Calculations on Sr2HfTiO6 in P4/mmm, #123 with revPBE yield a volume of 13.5 Å³ per atom.
With PET-OMat-S (machine-learned potential), we obtain for GaAl5N6 in P-6m2 a volume of 10.2 Å³ per atom.
Calculations on SnPt2Se6 in P-3m1, #164 with rev-vdW-DF2 yield a volume of 22.5 Å³ per atom.
With MACE-MPA-0 (machine-learned potential), we obtain for Zn2HfSnO6 in R3 a volume of 11.9 Å³ per atom.
Calculations on Ti4WC5 in R-3m, #166 with MACE-MPA-0 (machine-learned potential) yield a volume of 10.2 Å³ per atom.
With Stillinger-Weber (force field), we obtain for Hg4SSeTe2 in P3m1, #156 a volume of 29.9 Å³ per atom.
Calculations on YScAlN3 in Imm2, #44 with PET-MAD-S 1.6 (machine-learned potential) yield a volume of 11.6 Å³ per atom.
With PBE, we obtain for pre-perovskite PbTiO3 in I4/m a volume of 15.3 Å³ per atom. Measurements on it find a volume of 14.65 Å³/atom (293 K, diffraction).
Calculations on FeSi-type RuSi (ε_[111] = +1.5%, uniaxial) with PBE yield a volume of 13.4 Å³ per atom.
With r²SCAN, we obtain for Pt8GeSi7 in Pm, #6 (-0.75% equibiaxial strain in (010)) a volume of 15.2 Å³ per atom.
With r²SCAN, we obtain for TiHfCN in R3m, #160 a volume of 11.0 Å³ per atom.
With PBEsol, we obtain for Au2AgSb in Amm2, #38 a volume of 18.9 Å³ per atom.